Calculated properties

| Formula | Space group | Case | Theory | Remark | Result | expt. |
|---|---|---|---|---|---|---|
| InB3Al2N6 | Cm | - | DFT-PBEsol | - | volume 9.0 Å³ per atom | - |
| Ga₃In₃N₂As₄ | Pm, monoclinic | - | vdW-DF | - | calculated band gap 0.00 eV | - |
| SnGe₃Se₄ | Pm, monoclinic | - | rev-vdW-DF2 | - | lattice constant b 3.956 Å; lattice constant c 11.18 Å; density 5.519 g/cm³; mean distance to the nearest neighbour 2.615 Å; β of the conventional cell 90.35 °; longest distance from Sn to its first shell of neighbours 2.807 Å | - |
| Cu₃Co₃FeNb | P-4m2, tetragonal | [001] axis strained uniaxially by -1.2% | PET-OMat-S (machine-learned potential) | - | volume 12.1 Å³ per atom | - |
| VNb2N3 | P-3m1 | on the lattice of TiNb2N3 | DFT-PBEsol | - | net magnetic moment 0.00 μB per atom | - |
| K₂Cs₃Cl₅ | P4/mmm, tetragonal | - | DFT (LDA) | doubtful: it includes the strain energy of another functional's geometry | formation energy -2.08 eV per atom | - |
| Ni₈PdPtFe₂ | P2/m, monoclinic | +2% (001) biaxial strain | DFT-PBE | - | net magnetic moment 0.97 μB per atom | - |
| Sn₂GeSiO₈ | Cmm2, orthorhombic | +3% (010) biaxial strain, out-of-plane dimension fixed | rigid-ion Morse (force field) | without LO-TO splitting | highest zone-center phonon frequency 883 cm⁻¹ | - |
| BiTlSeTe | R3m, rhombohedral | -2% (0001) biaxial strain | DFT-PBEsol | - | strain normal to the (0001) plane 2.423 % | - |
| anatase-type SnO₂ | - | - | DFT (LDA) | - | volume 13.9 Å³ per atom | SnO2 (P42/mnm): volume = 11.91 Å³/atom (diffraction) |
| MgO | - | P = 6 GPa | PBE+D3 | - | volume 9.0 Å³ per atom | MgO (Fm-3m) at ambient pressure: volume = 9.34 Å³/atom (diffraction) |
| FePdLaGe₂ | F222, orthorhombic | -2.4% (001) biaxial strain | DFT-PBEsol | - | volume 17.9 Å³ per atom | - |
| SrNbO2Se | P4/mmm | - | MACE-MPA-0 (machine-learned potential) | - | bulk modulus 100 GPa | - |
| HgCs₂S | Fm-3m, cubic | - | DFT-PBEsol | without LO-TO splitting | highest zone-center phonon frequency 97 cm⁻¹ | - |
| ScYCe₂O₆ | P3m1, trigonal | - | DFT-PBEsol | - | density 6.270 g/cm³; mean distance to the nearest neighbour 2.230 Å; lattice constant a 3.679 Å; lattice constant c 11.52 Å; mean distance from the Sc site to its 4 nearest neighbours 2.114 Å | - |
| InN | P6₃/mmc, hexagonal | - | DFT-PBEsol | - | bulk modulus 166 GPa | InN (wurtzite, P63mc): bulk modulus = 125 GPa (X-ray diffraction) |
| Pt₂Sr | Fd-3m, cubic | - | DFT-PBEsol | - | lowest optical phonon at the zone centre (negative if imaginary) 84.45 cm⁻¹ | - |
| CoMn | P-6m2, hexagonal | - | DFT-PBEsol | - | mean Fermi velocity 3.189 10⁵ m/s | - |
| PbCdPt₃Ca₃ | R-3m, rhombohedral | - | DFT-PBEsol | - | density 9.249 g/cm³; mean distance to the nearest neighbour 2.907 Å; lattice constant a 7.266 Å; lattice constant c 12.08 Å; mean distance from the Pt site to its 12 nearest neighbours 3.270 Å | - |
| tetragonal BaO₂ | - | [100] axis strained uniaxially by +2% | WC | - | volume 16.4 Å³ per atom | unstrained BaO2 (I4/mmm): volume = 16.33 Å³/atom (diffraction) |
| antiperovskite Mn₄N | Pm-3m, cubic | - | DFT-PBE | doubtful | net magnetic moment 0.28 μB per atom | saturation moment per atom = 0.228 μB (powder, 77 K, Faraday balance) |
| InGaAl2P4 | P-42m | -3.6% uniaxial strain along [001] | WC | - | calculated band gap 1.44 eV | - |
| Co₂RuMnGe₂ | P-3m1, trigonal | - | revPBE | - | net magnetic moment 0.85 μB per atom | - |
| Nb₂Ti₂ZrN₅ | R3m, rhombohedral | - | DFT-PBEsol | doubtful: the k-mesh, or the interpolation on it, may be too coarse | density of states within about 0.2 eV of the Fermi level 0.431 states/eV per atom | - |